Calculated properties

Crystal; Symmetry; System; Method; Remark; Result; lab value
tetragonal CoPtNiAl3; P4mm; -; PBE; -; density of states within about 0.2 eV of the Fermi level 0.473 states/eV per atom; -
fcc Ir; Fm-3m; -; vdW-DF2; -; "density of states within about 0.2 eV of the Fermi level 1.150 states/eV per atom; mean Fermi velocity 6.683 10⁵ m/s; shear modulus (Hill average) 149.7 GPa; Young's modulus (Hill average) 377.3 GPa; elastic constant C11 406.1 GPa; elastic constant C12 190.0 GPa"; shear modulus 214 GPa, Young's modulus 530 GPa, C11 580 GPa (single crystal, 300 K), C12 242 GPa (single crystal, 300 K)
hexagonal WC; -; at p = 2.5 GPa; r2SCAN; -; "density of states within about 0.2 eV of the Fermi level 0.131 states/eV per atom; Drude plasma energy (mean over directions) 3.146 eV; Drude plasma energy (in the basal plane) 3.172 eV; Drude plasma energy (along c) 3.095 eV; resistivity times mean free path, ρλ (mean over directions) 28.02 10⁻¹⁶ Ω m²; resistivity times mean free path, ρλ (in the basal plane) 26.53 10⁻¹⁶ Ω m²"; -
hexagonal VSe; P6_3/mmc; -; PBE; not the ground state; "density of states within about 0.2 eV of the Fermi level 0.745 states/eV per atom; spin polarisation near the Fermi level 51.21 %; largest spin moment on one atom 2.013 μB"; -
hcp Hf; -; -; PBEsol; -; "density of states within about 0.2 eV of the Fermi level 0.797 states/eV per atom; Drude plasma energy (mean over directions) 4.240 eV; Drude plasma energy (in the basal plane) 4.153 eV; Drude plasma energy (along c) 4.408 eV; resistivity times mean free path, ρλ (mean over directions) 13.56 10⁻¹⁶ Ω m²; resistivity times mean free path, ρλ (in the basal plane) 15.09 10⁻¹⁶ Ω m²"; -
D022 VAl3; -; at p = 3 GPa; PBEsol; doubtful; density of states within about 0.2 eV of the Fermi level 0.197 states/eV per atom; -
cubic YN; Fm-3m; using the ScN cell parameters; RPBE; doubtful; density of states within about 0.2 eV of the Fermi level 0.042 states/eV per atom; -
alpha-MoB2; -; at p = 5 GPa; LDA; -; "density of states within about 0.2 eV of the Fermi level 0.475 states/eV per atom; mean Fermi velocity 6.650 10⁵ m/s"; -
A15 V3Sn; -; -; LAK; -; density of states within about 0.2 eV of the Fermi level 1.125 states/eV per atom; -
orthorhombic NbTiMo2; Cmmm; -; PBEsol; -; "density of states within about 0.2 eV of the Fermi level 1.051 states/eV per atom; mean Fermi velocity 4.096 10⁵ m/s; shear modulus (Hill average) 68.09 GPa; Young's modulus (Hill average) 184.4 GPa; Poisson's ratio (Hill average) 0.354; longitudinal speed of sound in a polycrystal 5.875 km/s"; -
ε-TaN; P-62m; under +4.5% shear between [11-20] and [1-100]; PBE; -; "density of states within about 0.2 eV of the Fermi level 0.099 states/eV per atom; energy relative to the unstrained cell 12.01 meV/atom; shear stress 7.488 GPa"; -
fluorite-type PtGa2; Fm-3m; -; PBEsol; -; "density of states within about 0.2 eV of the Fermi level 0.378 states/eV per atom; mean Fermi velocity 10.62 10⁵ m/s; shear modulus (Hill average) 22.80 GPa; Young's modulus (Hill average) 64.62 GPa; elastic constant C11 150.9 GPa; elastic constant C12 119.3 GPa"; -
Nb2W2CN; P4mm; -; PBE; -; density of states within about 0.2 eV of the Fermi level 0.350 states/eV per atom; -
tetragonal HfZrTi2N4; I-4m2; -; r2SCAN; -; "density of states within about 0.2 eV of the Fermi level 0.389 states/eV per atom; shear modulus (Hill average) 172.4 GPa; Young's modulus (Hill average) 427.8 GPa; elastic constant C11 574.9 GPa; elastic constant C12 130.4 GPa; elastic constant C13 125.6 GPa"; -
C15 ZrZn2; Fd-3m; [001] axis strained uniaxially by -2%; PBE; -; density of states within about 0.2 eV of the Fermi level 1.219 states/eV per atom; -
Hf3ZrN4; P-6m2; -; PBE; -; density of states within about 0.2 eV of the Fermi level 0.259 states/eV per atom; -